DFT results

Zr3O [R-3c], +2.25% strain applied along the [11-20] axis | r²SCAN+SOC | density of states within about 0.2 eV of the Fermi level 0.401 states/eV per atom | energy relative to the unstrained cell 4.087 meV/atom | uniaxial stress, positive in tension 3.284 GPa
manganese ditelluride [Cmce] | HSE06 hybrid DFT | density of states within about 0.2 eV of the Fermi level 0.356 states/eV per atom | spin polarisation near the Fermi level 67.33 % | largest spin moment on one atom 3.990 μB; vs experiment: MnTe2 (Pa-3): ordered moment 4.28 μB (for Mn, at 4 K)
Hf4C3Se [Cmmm] | DFT (PBEsol) | density of states within about 0.2 eV of the Fermi level 0.248 states/eV per atom | shear modulus (Hill average) 138.1 GPa | Young's modulus (Hill average) 340.8 GPa | Poisson's ratio (Hill average) 0.234 | longitudinal speed of sound in a polycrystal 5.662 km/s | transverse speed of sound in a polycrystal 3.338 km/s
ZrMo7 [P4/mmm] | DFT (PBEsol) | density of states within about 0.2 eV of the Fermi level 0.516 states/eV per atom
Mg2ScZn [I4/mmm] | r²SCAN+rVV10 | density of states within about 0.2 eV of the Fermi level 0.420 states/eV per atom
Hf2CoAl4 [Cm], on the lattice of Ti2CoAl4 | HSE12s | density of states within about 0.2 eV of the Fermi level 0.354 states/eV per atom
MoW2Se3Te3 [P3m1] | r2SCAN meta-GGA | density of states within about 0.2 eV of the Fermi level 0.337 states/eV per atom
Sc5Pt4Sn [P4/mmm] | MVS | density of states within about 0.2 eV of the Fermi level 0.591 states/eV per atom
Ga4AsBi3 [P-43m] | DFT (PBEsol) | density of states within about 0.2 eV of the Fermi level 0.084 states/eV per atom | shear modulus (Hill average) 22.92 GPa | Young's modulus (Hill average) 59.08 GPa | elastic constant C11 68.58 GPa | elastic constant C12 35.66 GPa | elastic constant C44 28.61 GPa
LiMgPdSn-type CrFeCoGe | r2SCAN meta-GGA | density of states within about 0.2 eV of the Fermi level 0.525 states/eV per atom | mean Fermi velocity 1.868 10⁵ m/s | spin polarisation near the Fermi level 94.41 % | shear modulus (Hill average) 66.96 GPa | Young's modulus (Hill average) 180.8 GPa | elastic constant C11 225.7 GPa
V5Sb4 [I4/m] | DFT (PBEsol) | density of states within about 0.2 eV of the Fermi level 0.651 states/eV per atom
Sn3CdS4 [Pm-3m] | r2SCAN meta-GGA | density of states within about 0.2 eV of the Fermi level 0.130 states/eV per atom
NbMo [Cmmm] | HSE06 hybrid DFT | density of states within about 0.2 eV of the Fermi level 0.528 states/eV per atom | mean Fermi velocity 8.753 10⁵ m/s
NiAgCu2 [P2/m] | vdW-DF3-opt1 | density of states within about 0.2 eV of the Fermi level 0.505 states/eV per atom | mean Fermi velocity 5.128 10⁵ m/s
C11b NbSi2 [I4/mmm], +4.5% shear strain between [100] and [001] | vdW-DF-cx | density of states within about 0.2 eV of the Fermi level 0.325 states/eV per atom | mean Fermi velocity 6.627 10⁵ m/s | energy relative to the unstrained cell 16.89 meV/atom | shear stress 8.177 GPa
Ti3Ru2In3 [P-62m] | DFT-LDA | density of states within about 0.2 eV of the Fermi level 0.788 states/eV per atom